DFT results

| formula | symmetry | system | method | remark | ω_max(Γ) [1/cm] | experiment |
|---|---|---|---|---|---|---|
| rhombohedral BaBiO3 | - | - | r²SCAN | doubtful: the cell's symmetry or starting geometry may have kept it from a lower structure; without LO-TO splitting | 518 | BaBiO3 (breathing-distorted perovskite, C2/m): highest zone-centre phonon = 565 cm⁻¹ (Raman scattering) |
| iron palladium rhodium germanide (FePdRhGe) | F-43m, no. 216 | - | HISS | doubtful: the run may have ended in a false, metastable or unconverged electronic or spin state; without LO-TO splitting | 234 | - |
| CaScLi2Ga2 intermetallic | P-3m1, no. 164 | - | r²SCAN | without LO-TO splitting | 408 | - |
| delafossite AlCuO2 | R-3m, no. 166 | under biaxial strain of +1% in the (10-10) plane | DFT-LDA | without LO-TO splitting | 755 | unstrained AlCuO2 (delafossite, R-3m): highest zone-centre phonon = 767 cm⁻¹ (powder, Raman spectroscopy) |
| monoclinic HfMo2O8 | C2/c, no. 15 | under biaxial strain of -2% in the (001) plane | HSE | doubtful: the cell may not be fully relaxed; without LO-TO splitting | 1075 | - |
| magnesium cadmium selenide (MgCd2Se3) | P63mc, no. 186 | - | GGA-PBEsol | without LO-TO splitting | 304 | - |
| CdN2Si | R-3m, no. 166 | in the CdCN2 lattice | r²SCAN | without LO-TO splitting | 1410 | - |
| Zn4S3Se | Pmm2 | - | GGA-PBEsol | without LO-TO splitting | 328 | - |